{"compound": "orthorhombic Hg4Cu2S5", "space_group": "Amm2", "method": "r²SCAN", "magnetic moment per atom [μ_B/atom]": 0.0}
{"compound": "rhombohedral CrAsTe3", "space_group": "R3m", "method": "r²SCAN+rVV10", "magnetic moment per atom [μ_B/atom]": 0.0}
{"compound": "rhombohedral TlB2F7", "space_group": "R-3m", "method": "r²SCAN0", "magnetic moment per atom [μ_B/atom]": 0.0}
{"compound": "monoclinic Be2Y2O5", "space_group": "Pc", "method": "r²SCAN", "magnetic moment per atom [μ_B/atom]": 0.0}
{"compound": "tetragonal MgLiFrI4", "space_group": "P4/nbm", "method": "r²SCAN", "magnetic moment per atom [μ_B/atom]": 0.0}
{"compound": "orthorhombic UPS", "space_group": "Pmma", "method": "r²SCAN", "remark": "the magnetic order is undecided", "magnetic moment per atom [μ_B/atom]": 0.9, "experimental value": "UPS (P4/nmm): saturation moment per atom = 0.3433 μB (single crystal, 20 K, vibrating-sample magnetometry)"}
{"compound": "cubic Ru4LaSb12", "space_group": "Im-3", "method": "r²SCAN", "magnetic moment per atom [μ_B/atom]": 0.0}
{"compound": "A15 OsCr3", "method": "GGA-PBE", "magnetic moment per atom [μ_B/atom]": 0.0}
{"compound": "trigonal Mn4Cs3Sb2Cl17", "space_group": "P-3m1", "method": "r²SCAN+U+rVV10", "remark": "the magnetic order is undecided", "magnetic moment per atom [μ_B/atom]": 0.8}
{"compound": "Ti2AlN", "space_group": "P63/mmc", "method": "GGA-PBE", "magnetic moment per atom [μ_B/atom]": 0.0}
{"compound": "hexagonal Al3ScC3", "space_group": "P63/mmc", "method": "GGA-PBE", "magnetic moment per atom [μ_B/atom]": 0.0}
{"compound": "trigonal WVGdO6", "space_group": "P312", "method": "r²SCAN", "magnetic moment per atom [μ_B/atom]": 0.6}
{"compound": "cubic ZnTe", "space_group": "Pm-3n", "method": "r²SCAN+rVV10", "magnetic moment per atom [μ_B/atom]": 0.0}
{"compound": "orthorhombic KCs2Sb", "space_group": "Cmcm", "method": "GGA-PBE", "magnetic moment per atom [μ_B/atom]": 0.0}
{"compound": "tetragonal CaBaTe4", "space_group": "P4/nbm", "method": "GGA-PBE", "magnetic moment per atom [μ_B/atom]": 0.0}
{"compound": "tetragonal GaCo4Mn2Sb", "space_group": "P4/mmm", "method": "r²SCAN", "magnetic moment per atom [μ_B/atom]": 1.3}
{"compound": "LaWN3", "space_group": "Pna21", "method": "r²SCAN", "magnetic moment per atom [μ_B/atom]": 0.0}
{"compound": "triclinic Mg3BO3I3", "space_group": "P-1", "method": "GGA-PBE", "magnetic moment per atom [μ_B/atom]": 0.0}
{"compound": "triclinic MoW3O8", "space_group": "P1", "method": "r²SCAN", "magnetic moment per atom [μ_B/atom]": 0.0}
{"compound": "tetragonal PbBaBr4", "space_group": "I41/amd", "method": "r²SCAN+rVV10", "magnetic moment per atom [μ_B/atom]": 0.0}
{"compound": "Ba3Lu4O9", "space_group": "R32", "method": "r²SCAN", "magnetic moment per atom [μ_B/atom]": 0.0}
{"compound": "AgMgF5", "space_group": "P21/m", "method": "r²SCAN", "magnetic moment per atom [μ_B/atom]": 0.0}
{"compound": "orthorhombic Bi2O2S", "space_group": "Amm2", "method": "r²SCAN+rVV10", "magnetic moment per atom [μ_B/atom]": 0.0}
{"compound": "tetragonal Co2O5S", "space_group": "I41/amd", "method": "r²SCAN+U+rVV10", "magnetic moment per atom [μ_B/atom]": 0.0}